Mn₂FeCoAl₈ (I4/mmm, No. 139) was studied in MS0, where its net magnetic moment equals 0.27 μB per atom.
Within DSH, NbVO₅ (Pmn2₁, No. 31) (+2.4% biaxial strain in (001), no Poisson relaxation) is found to have a calculated smallest direct gap of 4.779 eV.
Within rVV10, TaPtSe3Te (Cm) (remark: doubtful: the average over energy may be far from the value at the Fermi level itself, and can even change the other way) is found to have a density of states within about 0.2 eV of the Fermi level of 0.587 states/eV per atom.
Within HSE06 hybrid DFT, Zr₂AgGa (Pmm2, No. 25) is found to have a calculated band gap of 0.00 eV.
Within evGW0@r²SCAN, MgZn₃S₄ (P4̄m2, No. 115) (fixed CdZn₃S₄ cell) is found to have a calculated band gap of 3.91 eV. Measurements on Zn0.75Mg0.25S (alloy, P63mc) find a band gap of 3.95 eV (film, 300 K, optical transmission).
Within r²SCAN+D3(BJ), BiSeCl (R3m, No. 160) is found to have a volume of 30.0 Å³ per atom.
Within HISS, MgZr₃N (Pmmm, No. 47) is found to have a volume of 19.0 Å³ per atom.
Within DD-r²SCANH, K₃F₂Br (Immm, No. 71) (uniaxial strain ∥ [100]: +4.5%, transverse dimensions constant) is found to have a calculated smallest direct gap of 8.354 eV.
Within revPBE0, MgZnO₂ (Cmmm, No. 65) ((001)-plane biaxial strain: +0.5%) is found to have a calculated band gap of 4.54 eV. Experiment gives Mg0.5Zn0.5O (alloy) a band gap of 4.5 eV (film, metastable solid solution).
MoNi₂Al (P4/mmm, No. 123) was studied in HSE06 hybrid DFT (remark: doubtful), where its mean Fermi velocity equals 5.108 10⁵ m/s.
Within MACE-MPA-0 (machine-learned potential), PbSi₇C₂Ge₆ (Imm2, No. 44) is found to have a volume of 19.5 Å³ per atom.
Ti₂HgCl₄ (C2/m, No. 12) (P = 0.5 GPa) was studied in r²SCAN+D3(BJ) (remark: without LO-TO splitting), where its highest zone-center phonon frequency equals 404 cm⁻¹.